A silicon substitutional on nitrogen (site 1 of 7) in Al$_{8}$N$_{7}$P in Cm, #8 (1/14 substitution) was studied in HSE06, where its calculated widest gap near the Fermi level equals 0.776 eV, its calculated gap between filled and empty levels equals 0.776 eV, its net spin moment of the cell equals 1 μB and its largest spin moment on one atom equals 0.181 μB.
A thin (010)-oriented layer of YPd$_{6}$Zn$_{5}$ (approximately 12 Å in thickness, {110}-oriented in the parent tetragonal frame, lithium in place of the outermost palladium) was studied in r2SCAN, where its calculated band gap equals 0.00 eV.
Within AM05, Zn substituting for Ga in Ni3Ga2Al in P-3m1 (1 in 12) is found to have a density of states within about 0.4 eV of the Fermi level of 0.472 states/eV per atom.
A germanium substitutional on phosphorus in NiAs-type aluminum monophosphide in P6$_{3}$/mmc, #194 (1/24 substitution) was studied in PBEsol, where its substitution energy equals 1.62 eV.
A thin (11-20)-oriented layer of NaAcTe$_{2}$ (parent-cubic {110} orientation, thickness of about 9 Å, with replacement of the outermost actinium by bismuth) was studied in HSE06, where its calculated smallest direct gap equals 1.864 eV.
A germanium substitutional on silicon in MgNi$_{2}$Si$_{2}$ in I4/mmm, #139 (1/10 substitution) was studied in HSE06, where its substitution energy equals 0.39 eV.
Within PBEsol, Fe$_{4}$Co(10-10) in P-3m1, #164 (film 6.3 angstroms in thickness) (remark: doubtful) is found to have a magnetic moment of 0.70 μB per atom.
Within LDA (VWN), YbPt3 in Pm-3m is found to have a density of states within about 0.4 eV of the Fermi level of 4.165 states/eV per atom.
Y$_{4}$Sc$_{3}$(101) in I4/mmm, #139 (film 3.4 angstroms in thickness) was studied in HSE06, where its work function equals 3.03 eV.
Within PBEsol, orthorhombic PtSi in Pnma is found to have a volume of 14.9 Å³ per atom. In experiments on PtSi (Pnma), the volume is 14.79 Å³/atom (diffraction).
Within PBEsol, Ru$_{2}$RhCoAl$_{4}$(11-20) in R3m, #160 (film 10.4 angstroms in thickness) is found to have a work function of 4.80 eV.
Y$_{2}$RhSi$_{2}$ in C2/m, #12 was studied in TM, where its density of states within about 0.4 eV of the Fermi level equals 0.633 states/eV per atom.
Within PBEsol, BaVF$_{6}$(11-20) in R-3m, #166 (film 7.4 angstroms in thickness) is found to have an ionization energy of 5.52 eV.
AuSbTe in C2/c, #15 was studied in HSE06, where its volume equals 28.3 Å³ per atom.
ScMnRuSi$_{2}$ in I-4m2, #119 was studied in PET-OMat-S (machine-learned potential), where its bulk modulus equals 146 GPa.
Within TM, V$_{3}$Au$_{2}$ in I4/mmm, #139 (remark: doubtful: it includes the strain energy of another functional's geometry) is found to have a formation energy of -0.07 eV per atom.
Within PET-OMat-S (machine-learned potential), a palladium substitutional on tin in stannite-type copper zinc tin sulphide (1/4 substitution) is found to have a substitution energy of 1.54 eV.
Within r2SCAN, the (100) surface of Hf2NiZnN in P4/nmm (11.9 Å film) is found to have a surface energy of 1.74 J/m².
A silicon substitutional on aluminum in Ni$_{2}$AlO$_{4}$ in I4$_{1}$/amd, #141 (1/4 substitution) was studied in BLYP, where its density of states within about 0.4 eV of the Fermi level equals 0.557 states/eV per atom, its spin polarisation near the Fermi level equals 46.78 %, its net spin moment of the cell equals 13.22 μB and its largest spin moment on one atom equals 1.343 μB.
Within GW (G₀W₀@HSE06), Sb$_{2}$Si$_{2}$O$_{7}$ in C2/m, #12 is found to have a calculated band gap of 4.19 eV.
Within TM, Ta$_{5}$Nb$_{3}$N$_{6}$ in C2/m, #12 is found to have a density of states within about 0.4 eV of the Fermi level of 0.351 states/eV per atom.
Within PBEsol, a tantalum substitutional on molybdenum (site 2 of 2) in NaMoO$_{2}$ in P-1, #2 (1/8 substitution) is found to have a substitution energy of -0.88 eV.
BaPtZn(11-20) in P-6m2, #187 (film 17.5 angstroms in thickness) was studied in MS1 (remark: doubtful: it includes the strain energy of another functional's geometry), where its surface energy equals 0.70 J/m².
A neutral phosphorus vacancy (site 2 of 3) in Al$_{6}$N$_{2}$P$_{3}$As in Cm, #8 (pure-element reservoirs, 36-atom supercell) was studied in r2SCAN+D4, where its formation energy equals 3.46 eV.